Calculated properties

At the PET-OMAD-S (machine-learned potential) level, orthorhombic FeB4 (-1.5% biaxial strain in the (010) plane) shows an energy relative to the unstrained cell of 5.058 meV/atom and a mean in-plane stress, positive in tension of -7.846 GPa.

At the PBEsol level, orthorhombic Ba3SrSn4O12 in Pmm2 (-2.4% uniaxial strain along [100]) shows a longest distance from Sr to its first shell of neighbours of 3.258 Å and a mean transverse strain of 0.600 %.

According to PBEsol, trigonal CuCd2Zn5O8 in P3m1 has a density of 6.097 g/cm³, a mean distance to the nearest neighbour of 1.999 Å, a lattice constant a of 3.284 Å, a lattice constant c of 21.68 Å and a mean distance from the Cu site to its 4 nearest neighbours of 1.969 Å.

According to PET-OMat-S+D3(BJ) (machine-learned potential), hexagonal ordered W0.5Mo0.5Se2 in P-6m2 (+0.75% biaxial strain in the (0001) plane) has a lowest optical phonon at the zone centre (negative if imaginary) of 23.78 cm⁻¹.

At the MACE-MPA-0 (machine-learned potential) level, tetragonal Cr2Fe2C in P4/mmm shows a bulk modulus of 188 GPa.

According to PBE0, rhombohedral ordered CdSe0.5Te0.5 in R3m has a calculated smallest direct gap of 1.521 eV.

According to Stillinger-Weber (force field), Hg3S2Te in I-4m2 (on the lattice of Cd3S2Te) has a shear modulus (Hill average) of 17.85 GPa, a Young's modulus (Hill average) of 48.43 GPa, an elastic constant C11 of 75.37 GPa, an elastic constant C12 of 41.11 GPa, an elastic constant C13 of 49.54 GPa and an elastic constant C33 of 77.91 GPa.

According to GW (G₀W₀@PBEsol), tetragonal ordered Zr0.5Ti0.5O2 in I-4m2 (+2% biaxial strain in the (001) plane, other dimensions held) has a calculated band gap of 3.8 eV. When unstrained Zr0.5Ti0.5O2 (alloy, Pbcn) is measured, the band gap is 3.65 eV (diffuse reflectance at room temperature).

At the HSE06@PBE level, tetragonal Ga2AlP3 in I-4m2 (-1% biaxial strain in the (110) plane) shows a calculated band gap of 2.2 eV.

According to PBE, gamma-ZrH has a volume of 13 Å³/atom. In the lab, it shows a volume of 13.01 Å³/atom (diffraction).

According to PBEsol, spinel Y2CdS4 (+1.5% biaxial strain in the (001) plane) has a mean electron effective mass of 0.22 m_e.

At the MACE-MPA-0 (machine-learned potential) level, monoclinic TiWNi2Si4 in P2/m shows a formation energy of -0.4 eV/atom.

According to SCAN, trigonal Pt2Al3 in P-3m1 (at 16 GPa) has a volume of 14 Å³/atom.

At the PET-OMat-S (machine-learned potential) level, rhombohedral MgY4ScRh2 in R-3m shows a bulk modulus of 62 GPa.

At the PBEsol level, trigonal PbSn2Se3 in P-3m1 (-1.5% uniaxial strain along [0001]) shows a mean transverse strain of 0.538 %.

According to PBEsol, tetragonal InBi in P4/nmm (+2.4% uniaxial strain along [001]) has a density of states within about 0.2 eV of the Fermi level of 0.253 states/eV per atom, a mean Fermi velocity of 6.764 10⁵ m/s, an energy relative to the unstrained cell of 0.722 meV/atom and a uniaxial stress, positive in tension of 0.463 GPa.